Simulation summary

formula & space group & case & method & remark & computed band gap [eV] & expt. \\
\hline
InGaAs2(100) slab & Pmn21 & 12.4 Å slab & DFT-PBEsol & - & 0.90 & Ga0.5In0.5As (alloy): band gap 0.8 eV (polycrystal, 100 K, direct, n = 5e16 to 2.5e18 cm-3, photoconductivity) \\
MoSeTe & R3m & two-dimensional structure, 3-layer & optB86b-vdW & - & 0.21 & - \\
GaAlSb2 & P-4m2 & - & HSE06@PBE & - & 0.88 & - \\
HfSiC2(11-20) slab & R3m & 5.0 Å slab & DFT (LDA) & doubtful: the gap is so narrow that the bands may be crossed or inverted & 0.04 & - \\
AgBiO2 & R-3m & - & DFT-HSE06 & - & 1.80 & - \\
InGaPAs(010) slab & Cm & 10.2 Å slab & DFT-PBE & - & 0.96 & - \\
Ga2AsSb(11-20) slab & P3m1 & 4.2 Å slab & PBE+D3(BJ) & - & 1.55 & bulk GaAs0.5Sb0.5 (alloy, F-43m): band gap 0.81 eV \\
PdSeO3 & P21/m & - & HSE06@PBE & - & 2.55 & PdSeO3 (P21/m): optical gap 2.71 eV (nanostructure, 2 layers, UV-vis absorption) \\
Sc6Se3TeS5 & - & two-dimensional structure & HSE03 & - & 1.81 & - \\
NbW3Se7S & Pm & - & rev-vdW-DF2 & - & 0.00 & - \\
ilmenite LiNbO3(0001) slab & - & 4.7 Å slab & DFT-PBEsol & - & 4.07 & bulk LiNbO3 (R3c): band gap 4.0 eV (approximate) \\
AgCuAs2S2 & Pmn21 & - & DFT-PBEsol & - & 0.00 & - \\
BaSrAlGa7 & Cm & - & PBE+D3(BJ) & - & 0.00 & - \\
As2Te3 & C2/m & - & PBE0@PBE & doubtful: the step to a band edge, which was taken from another method's bands, may not hold here & 0.96 & band gap 1.0 eV (monoclinic, 0 K) \\
beta-Si3N4 & P63/m & (0001) surface, 7.3 Å film & HSE06@PBE & - & 3.26 & bulk Si3N4 (amorphous): band gap 5.0 eV (298 K) \\
CdI2-type HfSe2 & - & - & PBE+D3(BJ) & - & 0.27 & band gap 1.1 eV \\